- Al3P2As (Pmn21), (100) surface, 7.9 Å film: r²SCAN+D3(BJ) calculated smallest direct gap 1.895 eV
- 1T-titanium(IV) telluride, 2D slab, thickness of 4 layers: LDA work function φ 5.1 eV [experiment: TiTe2 (1T-CdI2 type, P-3m1): work function = 5.5 eV ((001) face, very-low-energy electron diffraction)]
- 3R-moly disulfide, 2D slab, thickness of 2 layers: r²SCAN+D3(BJ) (remark: doubtful) valence band maximum below the vacuum level 5.7 eV [experiment: MoS2 (2H monolayer, P63/mmc): ionisation energy = 6.02 eV (monolayer, UPS)]
- MoSeTe (P63mc), sheet, 3 layers: rev-vdW-DF2 (remark: doubtful) EA 5.5 eV